* Fe2Co2NiPt3 (I4mm): PET-OMat-S (machine-learned potential) volume per atom 13.0 Å3/atom
* Cu3Al2 (C2/m), (001) surface, 4.2 Å film: EAM (force field) γ_surf 1.54 J m⁻²
* ordered Ta0.5Nb1.5O5 (Pm, monoclinic): LDA average bond length from Ta to its 5 closest atoms 1.910 Å, average bond length from Nb to its 5 closest atoms 1.910 Å
* lithium sulfide (Immm, orthorhombic), P incorporated on the S sublattice, under +3.6% of biaxial strain in the (110) plane, 1 in 16: PBE total spin magnetic moment of the cell 1 μ_B, largest local magnetic moment (spin contribution) 0.246 μ_B
* Zr3GeO8 (I-42m, tetragonal), Lu incorporated on the Zr sublattice (4-fold site), 1 in 6: PBEsol total spin magnetic moment of the cell 0.951 μ_B, largest local magnetic moment (spin contribution) 0.088 μ_B
* antimony arsenide (R3m, rhombohedral): LDA volume per atom 24.6 Å3/atom [observed: SbAs (R-3m): volume 25.35 Å³/atom (diffraction)]
* PbSbO2Br (I4mm, tetragonal), neutral Pb antisite on the Sb site, 25-atom cell, from the pure elements: LDA (remark: doubtful: it includes the strain energy of another functional's geometry) E_form 0.27 eV
* Ba2FeTaO6 (P4/mmm): SevenNet-0 (machine-learned potential) stiffness matrix element C44 86.33 GPa
* Al3Sc2YN6 (P2/m, monoclinic): r2SCAN directionally averaged hole effective mass (harmonic mean) 0.346 m₀
* ordered W0.5Mo0.5S2, neutral S antisite on the Mo site in a sheet, 36-atom cell: HSE06 VBM depth below vacuum 5.74 eV
* (010)-oriented tantalum pentoxide surface (Pmmn, orthorhombic), 19.5 Å film: PBE γ_surf 0.68 J m⁻²
* dinickel silicide (Fm-3m, cubic): PBE a 5.319 Å
* ilmenite cadmium titanate (R-3, rhombohedral), N incorporated on the O sublattice, 8.33% N: PBEsol total spin magnetic moment of the cell 0.998 μ_B, largest local magnetic moment (spin contribution) 0.467 μ_B
* AlBN2 (Cm): r2SCAN volume per atom 8.7 Å3/atom
* (100)-oriented PtHfGe2 surface (Pmn2_1, orthorhombic), 3.8 Å film: BLYP electron affinity (EA) 3.79 eV
* 1T-hafnium disulfide (P-3m1, trigonal), two-dimensional crystal, 2 layers: LDA calculated Eg^dir 1.840 eV